Calculated properties

| formula | symmetry | case | theory | volume [Å³/atom] | measured |
|---|---|---|---|---|---|
| ordered GaTe0.5Se0.5 | P-6m2 | - | MACE-MPA-0+D3(BJ) (machine-learned potential) | 27.1 | - |
| Fr9Bi2Sb | Immm | -0.75% biaxial strain in the (010) plane | hybrid DFT (HSE06) | 54.7 | - |
| A15 Nb3Al | Pm-3n | - | HISS | 17.2 | - |
| TaMnNiRh | I-4m2 | +1.5% uniaxial strain along [001] | PET-OMat-S (machine-learned potential) | 13.9 | - |
| BaVSSe2 | Amm2 | no spin | DFT (r2SCAN) | 24.3 | - |
| rock-salt titanium monocarbide | - | - | DFT-PBEsol | 9.9 | volume 10.13 Å³/atom (diffraction) |
| CuAu-ordered InAlAs2 | P-4m2 | at 2 GPa | MACE-MPA-0 (machine-learned potential) | 25.6 | - |
| NbV3Mo2Si2 | Pmm2 | +0.5% uniaxial strain along [010] | hybrid DFT (HSE06) | 13.9 | - |
| ZrTaCoNi3 | Cm | Cm order with 42% unlike pairs | DFT-PBEsol | 12.9 | - |
| BaScRhO6 | P-31c | - | DFT (r2SCAN) | 15.5 | - |
| LiTaPt2 | P4/mmm | - | DFT-PBEsol | 14.2 | - |
| Pd8CoCuIn6 | I4/mmm | - | DFT-PBEsol | 16.0 | - |
| Pt7Al | Fm-3m | at 4 GPa | MEAM (force field) | 14.6 | - |
| ordered CdS0.25Se0.5Te0.25 | Amm2 | at 2 GPa | hybrid DFT (HSE06) | 28.5 | - |
| zinc-blende beryllium telluride | - | - | CHGNet 0.3.0+D3(BJ) (machine-learned potential) | 21.7 | - |
| AuGa2 | Cmce | - | DFT (r2SCAN) | 18.8 | AuGa2 (Fm-3m): volume 18.57 Å³/atom (diffraction) |
| ordered Ga0.75Al0.25P0.25As0.75 | Pmm2 | +1.5% uniaxial strain along [100] | SCAN | 22.4 | - |
| tin | Pm-3n | - | rSCAN | 28.0 | Sn (I41/amd): volume 27.06 Å³/atom (298 K, diffraction) |
| Ge4Si7C | P3m1 | +0.75% biaxial strain in the (0001) plane | PET-MAD-S 1.6 (machine-learned potential) | 19.5 | - |
| GeSi12C | R3m | +1% biaxial strain in the (0001) plane | DFT-PBEsol | 19.1 | - |
| ordered Ge0.5Si0.5C | R3m | - | rev-vdW-DF2 | 12.1 | - |
| ordered Hf0.5Ti0.5Zr2Si2 | P4/m | -2% biaxial strain in the (001) plane | hybrid DFT (HSE06) | 17.6 | - |
| Co2PtAl4 | R-3m | R-3m order with 50% unlike pairs | DFT-PBEsol | 13.6 | - |
| AlTeF | P-1 | - | r2SCAN+D3(BJ) | 22.6 | - |
| CrIn | Fd-3m | - | DFT-PBEsol | 17.5 | - |
| Mg2La2Sb2As | I4/mmm | - | DFT-PBEsol | 28.1 | - |
| B2CO | I-42d | - | mBEEF | 6.4 | - |
| lead diselenide | Fm-3m | - | DFT-PBEsol | 28.3 | - |
| Pb5HgS6 | C2/m | +0.8% biaxial strain in the (001) plane | PET-MAD-S 1.6 (machine-learned potential) | 26.1 | - |
| MgHg2Zn3Te6 | Pmm2 | - | PBEsol+D3 | 30.7 | - |
| Pd3Ni3Ag2AuSn6 | R3 | - | PET-OMat-S (machine-learned potential) | 18.6 | - |
| Hf3Ru4N7 | C2/m | - | hybrid DFT (HSE06) | 10.5 | - |